PBEsol+SOC predicts that HfAgGa (space group P6̄m2) has a cell volume per atom of 17.4 A^3/atom. PBEsol gives TiPd (space group P4/nmm) a cell volume per atom of 15.3 A^3/atom. As measured, TiPd (Pm-3m) has a volume of 16.08 Å³/atom (diffraction). PET-OMat-S (machine-learned potential) predicts that HgZn3S4 (space group P-43m) has a cell volume per atom of 21.7 A^3/atom. r2SCAN gives L10 NiFe (space group P4/mmm) (+1% biaxial strain in the (110) plane) a cell volume per atom of 11.2 A^3/atom. In the lab, unstrained NiFe (P4/mmm) shows a volume of 11.49 Å³/atom (diffraction).